Simulation summary

When Sm2O2Se [#164] is calculated with HSE06 (remark: 4f levels left out), the calculated band gap is 3.13 eV. When VMo2O6 [#136] is calculated with HSE06, the calculated band gap is 0.29 eV. We ran DD-r²SCANH with spin-orbit coupling on YAM (Y4Al2O9) and found that its calculated band gap is 7.45 eV. When ScSeI [#59] is calculated with HSE06, the calculated band gap is 2.16 eV. When Na2MgSi2O6 [#43] is calculated with DD-r²SCANH, the calculated band gap is 8.88 eV. When MgZn2O3 [#44] is calculated with evGW0, the calculated band gap is 4.23 eV. Experiment gives MgZn2O3 (alloy, P63mc) a band gap of 3.99 eV (film, optical transmission). We ran HSE06 on CdAl4As4Se [R3m] and found that its calculated band gap is 2.22 eV. When CaAs2O6 [#162] is calculated with HSE06, the calculated band gap is 5.67 eV. We ran HSE06 on Sr24Nb15O60(PO4) [#160] and found that its calculated band gap is 5.83 eV. When Mg4SiS6 [#9] is calculated with HSE06, the calculated band gap is 3.82 eV. When MgHgSn2(SO4)6 [#146] is calculated with r²SCANh, the calculated band gap is 4.46 eV. When Tl2HfS3 [#11] is calculated with HSE06, the calculated band gap is 1.65 eV. We ran HSE06 on HgP [R-3m] and found that its calculated band gap is 0.31 eV. We ran r²SCAN on ThFe4Co [#187] and found that its calculated band gap is 0.00 eV. We ran PBE0 on fluorite-type YbF2 (no spin) and found that its calculated band gap is 2.69 eV. When Na5TbMo4O16 [#88] is calculated with HSE06 (remark: 4f levels left out), the calculated band gap is 5.39 eV.